WMg (space group #65), +0.75% equibiaxial strain in (001) / SCAN / volume 17 Å³ per atom; vs lab value: unstrained WMg (P2/c): volume = 32.58 Å³/atom (diffraction)
Al2ScIn3N6 (space group #157) / LDA / volume 13 Å³ per atom
rutile TiO2 (space group #136), pressure: 10 GPa / PET-MAD-S 1.6 (machine-learned potential) / volume 10 Å³ per atom; vs lab value: TiO2 (P42/mnm) at ambient pressure: volume = 10.39 Å³/atom (300 K, diffraction)
Ge11Si (space group #8), +0.5% equibiaxial strain in (010) / PBEsol / volume 23 Å³ per atom
Pb3Se2Te (space group #12), +2% equibiaxial strain in (001) / LDA / volume 30 Å³ per atom
ordered Mg0.4Cd0.2Zn0.4Se (space group #44) / r²SCAN+D3(BJ)-ATM / volume 25 Å³ per atom
Li2H2PCl (space group #6) / PBE / volume 15 Å³ per atom
kesterite-type SnZnCu2Se4, +1% equibiaxial strain in (001) / PBE / volume 24 Å³ per atom; vs lab value: unstrained SnZnCu2Se4 (I-42m): volume = 22.93 Å³/atom (diffraction)
In2Si2O7 (space group #12), pressure: 6 GPa / PBEsol / volume 12 Å³ per atom; vs lab value: In2Si2O7 (C2/m) at ambient pressure: volume = 11.89 Å³/atom (300 K, diffraction)
ordered Re3Sn0.5Ge0.5C (space group #123) / PBEsol / volume 14 Å³ per atom
NbAg (space group Pmma) / rev-vdW-DF2 / volume 18 Å³ per atom
MgZn5O6 (space group Cm), +0.8% biaxial strain in the (001) plane / vdW-DF-cx / volume 12 Å³ per atom
GaCuO2 (space group #160), -1.5% equibiaxial strain in (0001) / MACE-MPA-0 (machine-learned potential) / volume 13 Å³ per atom; vs lab value: unstrained GaCuO2 (R-3m): volume = 11.32 Å³/atom (diffraction)
Sn3CGe2 (space group #119) / PET-OMat-S (machine-learned potential) / volume 25 Å³ per atom
InAuSe2 (space group #156) / r²SCAN / volume 29 Å³ per atom
cubic ReO3, +0.5% equibiaxial strain in (110) / PBEsol / volume 13 Å³ per atom; vs lab value: unstrained ReO3 (Pm-3m): volume = 13.02 Å³/atom (diffraction)
α-Sr3P2O8 (space group #166) / MACE-MPA-0+D3(BJ) (machine-learned potential) / volume 13 Å³ per atom; vs lab value: volume = 12.76 Å³/atom (diffraction)
Sr2ZrTiO6 (space group I4/m), +1.5% biaxial strain in the (100) plane / PET-MAD-S 1.6 (machine-learned potential) / volume 13 Å³ per atom
γ-CuCl / PBEsol / volume 18 Å³ per atom; vs lab value: volume = 19.90 Å³/atom (diffraction)
Pb6S5Se (space group #12), pressure: 2 GPa / PBEsol / volume 25 Å³ per atom
ordered Hf0.5Zr0.5S0.5Se1.5 (space group #156), -1.5% equibiaxial strain in (0001) / PBE+D3(BJ) / volume 23 Å³ per atom
Al2NBr (space group #187) / LDA / volume 18 Å³ per atom
ordered InP0.5As0.5 (space group #156) / PBE+D4 / volume 27 Å³ per atom
Al2Sc3YN6 (space group #164) / PET-OMAD-S (machine-learned potential) / volume 11 Å³ per atom